| Compound | Symmetry | lab value | Theory | Dimensionless e-ph coupling constant |
|---|---|---|---|---|
| anti-NiAs-type NbN | - | NbN (Fm-3m): electron–phonon coupling constant = 0.906 (by McMillan's formula) | linear response in PBEsol | 0.19 |
| Sc2Zr2MoTc7 | R3m | - | linear response in PBEsol | 1.10 |
| BaCuS4 | P4/m | - | linear response in PBEsol | 0.23 |
| palladium platinum gold hydride (PdPtAuH) | I4mm | - | linear response in PBEsol | 0.25 |
| Ti3ON2 | Immm | - | linear response in r²SCAN | 1.04 |
| PtCu2Be3 intermetallic | R3m | - | linear response in PBEsol | 0.45 |
| LaPd2Ga3 | P6/mmm | - | linear response in PBEsol | 0.53 |
| tungsten rhenium boride (WReB) | Ima2 | - | linear response in PBEsol | 0.72 |
| actinium hydride (AcH2) | Fm-3m | - | linear response in PBEsol | 0.21 |
| CaAu2 intermetallic | Imma | - | linear response in PBEsol | 0.27 |
| PtSbTe | P213 | - | linear response in PBEsol | 0.54 |
| LaIn2 intermetallic | Imma | - | linear response in PBEsol | 0.43 |
| YB2C2 | P4/mbm | electron–phonon coupling constant = 0.4 (polycrystal, by McMillan's formula, McMillan formula with Tc = 1.0 K) | linear response in r²SCAN | 0.50 |
| CuHg4 intermetallic | Im-3m | - | linear response in PBEsol | 0.96 |
| Na2PtH5 | P4/mmm | - | linear response in r²SCAN | 0.23 |
| BaAu intermetallic | Fm-3m | - | linear response in PBEsol | 0.29 |